Computed values

compound & symmetry & case & theory & mean atomic volume [Å^3/atom] & measured \\
\hline
Al$_3$AuRh$_2$Zr$_3$ & P$\bar{6}$2m, no. 189 & - & HSE06 hybrid DFT & 18 & - \\
ordered Cd$_{0.2}$Zn$_{0.8}$Se$_{0.2}$Te$_{0.8}$ & R3m, no. 160 & +1.2% (10$\bar{1}$0) biaxial strain & r2SCAN meta-GGA & 29 & - \\
SnIn & P4/mmm, no. 123 & at 1 gigapascals & rMS-RPBEl & 26 & - \\
Rh$_3$FeMn$_2$Zr$_6$ & Cmmm, no. 65 & - & r2SCAN meta-GGA & 17 & - \\
AgSc$_5$S$_8$ & F$\bar{4}$3m, no. 216 & - & r²SCAN+SOC & 22 & - \\
Rb2LiIrBr6 & P-3m1 & -2.4% biaxial strain in the (11-20) plane & r²SCAN+SOC & 29 & - \\
W$_5$V$_3$ & Im$\bar{3}$m, no. 229 & -1.5% (110) biaxial strain & PET-OMat-S (machine-learned potential) & 15 & - \\
SnGe6C & P3m1 & +2.25% uniaxial strain along [0001] & OFR2 & 22 & - \\
AlB2-type ScB2 & P6/mmm & - & SevenNet-0 (machine-learned potential) & 10 & volume = 10.08 Å³/atom (diffraction) \\
Ga$_2$SbSe & C2/m, no. 12 & - & r2SCAN meta-GGA & 22 & - \\
SiGeCl4 & Pmn21 & +1% biaxial strain in the (100) plane & DFT-LDA & 26 & - \\
BiNb$_2$Na$_3$O$_9$ & P$\bar{3}$m1, no. 164 & - & HSE06 hybrid DFT & 13 & - \\
Ga$_2$RhIn$_3$ & Immm, no. 71 & - & r2SCAN meta-GGA & 20 & - \\
SrBa$_2$O$_3$ & Immm, no. 71 & - & DFT (PBEsol) & 19 & - \\
Na$_2$Cs$_2$OAt$_2$ & I4/mmm, no. 139 & - & DFT (PBEsol) & 36 & - \\
tetragonal Ag1 Al2 Cu1 Te4 & I$\bar{4}$ & +3% biaxial strain in the (100) plane & r²SCAN+rVV10+SOC & 29 & - \\
Sn$_4$Ge$_7$Pb & P3m1, no. 156 & - & PET-OMat-S (machine-learned potential) & 30 & - \\
Ga$_3$Co$_4$Mn & R$\bar{3}$m, no. 166 & - & r2SCAN meta-GGA & 12 & - \\
Ca2AuP & Fm-3m & - & PET-MAD-S 1.6 (machine-learned potential) & 23 & - \\
hcp Ag & P63/mmc & - & DFT-LDA & 16 & volume = 17.81 Å³/atom (diffraction) \\
Li2GeSe3 & Imm2 & - & DFT (PBEsol) & 23 & - \\
zincblende lithium iodide & - & - & MACE-MPA-0 (machine-learned potential) & 33 & LiI (Fm-3m): volume = 27.00 Å³/atom (diffraction) \\
SiO2 & P6322 & - & HSE06 hybrid DFT & 16 & SiO2 (P3221): volume = 12.55 Å³/atom (diffraction) \\
MoVNb$_2$ & F$\bar{4}$3m, no. 216 & - & SCAN & 16 & - \\